DFT results

[HSE06] Au4SnGeSb2 (P2/m): calculated band gap = 0.00 eV
[DD-PBE0] InAl5P2As4 (P3m1): calculated band gap = 1.26 eV
[r2SCAN] VIr4Co3 (I4/mmm) (remark: doubtful): calculated band gap = 0.00 eV
[r2SCAN] Pb2AlTaO6 (P4/mmm), P4/mmm ordering, 67% unlike pairs: calculated band gap = 2.42 eV
[PBEsol] Pb7STe6 (C2/m), +1% biaxial strain in the (001) plane, other dimensions held: calculated band gap = 0.56 eV
[B3LYP] SiO2 (C2/m): calculated band gap = 8.31 eV [observed: SiO2 (α-quartz, P3121): band gap = 8.9 eV]
[rev-vdW-DF2] Pd2NiSi4 (C2/m), under uniaxial strain of +1.6% in the [100] direction: calculated band gap = 0.00 eV
[HSE12s] Ga4AlP2As3 (Imm2), (010) plane strained biaxially by +2.4%: calculated band gap = 1.71 eV
[HSE06] CePtSi (I41md), at 1.5 GPa: calculated band gap = 0.00 eV [observed: CePtSi (I41md) at ambient pressure: band gap = 0 eV (a metal, no gap)]
[r2SCAN+SOC] MgCdS2 (P-4m2), keeping the MgCdSe2 lattice: calculated band gap = 2.13 eV
[HSE06] Mo2ZnC (R-3m): calculated band gap = 0.00 eV
[HSE12s] Cs3TeO4F (I4/mcm): calculated band gap = 5.36 eV